1. ordered Cd0.25Zn0.75Se (space group I-42m): DFT (PBEsol) c33 81.10 GPa, c44 34.02 GPa, ν_H 0.325, polycrystalline longitudinal sound velocity 4.158 km s⁻¹, transverse elastic wave velocity in the polycrystal 2.117 km s⁻¹, Debye temperature Θ_D from the average sound velocity 245.7 K
2. ThNa2P2 (space group P-3m1): hybrid DFT (HSE06) c33 65.05 GPa, c44 31.80 GPa, ν_H 0.230, polycrystalline longitudinal sound velocity 4.550 km s⁻¹, transverse elastic wave velocity in the polycrystal 2.693 km s⁻¹, Debye temperature Θ_D from the average sound velocity 306.1 K
3. Ag2InGaS4 (space group P-3m1): DFT (PBEsol) c33 241.4 GPa, c44 1.55 GPa, ν_H 0.406
4. AlCr7 (space group I4/mmm): DFT (PBEsol) c33 389.5 GPa, c44 109.8 GPa, ν_H 0.299, polycrystalline longitudinal sound velocity 7.564 km s⁻¹, transverse elastic wave velocity in the polycrystal 4.051 km s⁻¹, Debye temperature Θ_D from the average sound velocity 597.3 K
5. V5CuOs4 (space group P4/mmm): DFT (PBEsol) c33 320.5 GPa, c44 135.2 GPa, ν_H 0.341, polycrystalline longitudinal sound velocity 5.511 km s⁻¹, transverse elastic wave velocity in the polycrystal 2.710 km s⁻¹, Debye temperature Θ_D from the average sound velocity 384.0 K
6. CdCrRh2 (space group P4/mmm): hybrid DFT (HSE06) (remark: doubtful: a missing or small moment may come from starting with too little spin, or none) c33 286.4 GPa, c44 101.5 GPa
7. W3HfSe5Te3 (space group P3m1): rVV10 c33 47.25 GPa, c44 13.30 GPa, ν_H 0.255
8. MgSnF6 (magnesium hexafluorostannate) (space group P312): DFT (r2SCAN) c33 122.8 GPa, c44 56.22 GPa, ν_H 0.228, polycrystalline longitudinal sound velocity 4.947 km s⁻¹, transverse elastic wave velocity in the polycrystal 2.938 km s⁻¹, Debye temperature Θ_D from the average sound velocity 418.8 K
9. AlFeSc2C (space group P4/mmm): hybrid DFT (HSE06) c33 383.6 GPa, c44 96.32 GPa, ν_H 0.226, polycrystalline longitudinal sound velocity 7.969 km s⁻¹, transverse elastic wave velocity in the polycrystal 4.741 km s⁻¹, Debye temperature Θ_D from the average sound velocity 636.1 K
10. RhTa4Si (space group I422): DFT (PBEsol) c33 355.9 GPa, c44 103.2 GPa, ν_H 0.327, polycrystalline longitudinal sound velocity 4.949 km s⁻¹, transverse elastic wave velocity in the polycrystal 2.508 km s⁻¹, Debye temperature Θ_D from the average sound velocity 330.0 K
11. Pd5MnAl4 (space group P4/mmm): DFT (PBEsol) (remark: not the ground state) c33 189.6 GPa, c44 90.20 GPa, maximum spin magnetic moment on a single atom 3.934 μ_B, ν_H 0.368, polycrystalline longitudinal sound velocity 5.320 km s⁻¹, transverse elastic wave velocity in the polycrystal 2.427 km s⁻¹
12. Ta3TiC2Ge2 (space group P3m1): DFT (r2SCAN) c33 315.9 GPa, c44 168.4 GPa, ν_H 0.300, polycrystalline longitudinal sound velocity 5.408 km s⁻¹, transverse elastic wave velocity in the polycrystal 2.888 km s⁻¹, Debye temperature Θ_D from the average sound velocity 399.2 K
13. PtNi2Si4 (space group R-3m): DFT (PBEsol) c33 389.4 GPa, c44 86.08 GPa, ν_H 0.328, polycrystalline longitudinal sound velocity 6.057 km s⁻¹, transverse elastic wave velocity in the polycrystal 3.064 km s⁻¹, Debye temperature Θ_D from the average sound velocity 429.5 K
14. Cr3Te4 (space group R-3), at the lattice parameters of Mo3Te4: DFT (PBEsol) c33 30.07 GPa, c44 21.68 GPa, ν_H 0.204, polycrystalline longitudinal sound velocity 2.366 km s⁻¹, transverse elastic wave velocity in the polycrystal 1.442 km s⁻¹, Debye temperature Θ_D from the average sound velocity 162.8 K
15. CoGe4 (space group P3_121): DFT (PBEsol) c33 217.5 GPa, c44 62.37 GPa, ν_H 0.271, polycrystalline longitudinal sound velocity 5.031 km s⁻¹, transverse elastic wave velocity in the polycrystal 2.819 km s⁻¹, Debye temperature Θ_D from the average sound velocity 371.6 K
16. CuInTe2 (copper indium telluride) (space group I-42d): DFT (r2SCAN) c33 67.19 GPa, c44 29.62 GPa, ν_H 0.308, polycrystalline longitudinal sound velocity 3.627 km s⁻¹, transverse elastic wave velocity in the polycrystal 1.911 km s⁻¹, Debye temperature Θ_D from the average sound velocity 204.0 K; vs measured: Poisson's ratio 0.313, longitudinal speed of sound 3.52 km/s (at room temperature, by ultrasonic pulse-echo, on a polycrystal), transverse speed of sound 1.853 km/s (polycrystal, 295 K, ultrasonic pulse-echo), Debye temperature 195 K (calorimetric, specific heat)
17. TiWIr6 (space group P-6m2): DFT (PBEsol) c33 717.2 GPa, c44 181.7 GPa, ν_H 0.251, polycrystalline longitudinal sound velocity 5.621 km s⁻¹, transverse elastic wave velocity in the polycrystal 3.241 km s⁻¹, Debye temperature Θ_D from the average sound velocity 442.6 K
18. Cd2SrSb2 (space group P-3m1): DFT (PBEsol) c33 64.43 GPa, c44 11.65 GPa, ν_H 0.314, polycrystalline longitudinal sound velocity 3.284 km s⁻¹, transverse elastic wave velocity in the polycrystal 1.710 km s⁻¹, Debye temperature Θ_D from the average sound velocity 184.0 K
19. WNb7 (space group I4/mmm): DFT (r2SCAN) c33 273.3 GPa, c44 18.43 GPa, ν_H 0.425, polycrystalline longitudinal sound velocity 4.825 km s⁻¹, transverse elastic wave velocity in the polycrystal 1.739 km s⁻¹, Debye temperature Θ_D from the average sound velocity 225.8 K
20. Zn3Hg3Se5Te (space group P3m1): DFT (r2SCAN) c33 102.7 GPa, c44 15.36 GPa, ν_H 0.344, polycrystalline longitudinal sound velocity 3.386 km s⁻¹, transverse elastic wave velocity in the polycrystal 1.650 km s⁻¹, Debye temperature Θ_D from the average sound velocity 183.8 K
21. CoTaSc (space group P4/nbm): DFT (PBEsol) c33 211.8 GPa, c44 16.40 GPa, ν_H 0.416, polycrystalline longitudinal sound velocity 4.262 km s⁻¹, transverse elastic wave velocity in the polycrystal 1.616 km s⁻¹, Debye temperature Θ_D from the average sound velocity 215.6 K
22. Al2Cu3Nb (space group P6_3/mmc): DFT (PBEsol) c33 274.2 GPa, c44 47.02 GPa, ν_H 0.315, polycrystalline longitudinal sound velocity 5.883 km s⁻¹, transverse elastic wave velocity in the polycrystal 3.055 km s⁻¹, Debye temperature Θ_D from the average sound velocity 427.0 K
23. Al4In2LuY (space group P4/mmm): DFT (PBEsol) c33 147.2 GPa, c44 57.70 GPa, ν_H 0.199, polycrystalline longitudinal sound velocity 4.896 km s⁻¹, transverse elastic wave velocity in the polycrystal 3.002 km s⁻¹, Debye temperature Θ_D from the average sound velocity 363.6 K
24. Ga6NiEu (space group P4/mmm): DFT (PBEsol) c33 144.4 GPa, c44 41.16 GPa, maximum spin magnetic moment on a single atom 6.748 μ_B, ν_H 0.282, polycrystalline longitudinal sound velocity 4.306 km s⁻¹, transverse elastic wave velocity in the polycrystal 2.374 km s⁻¹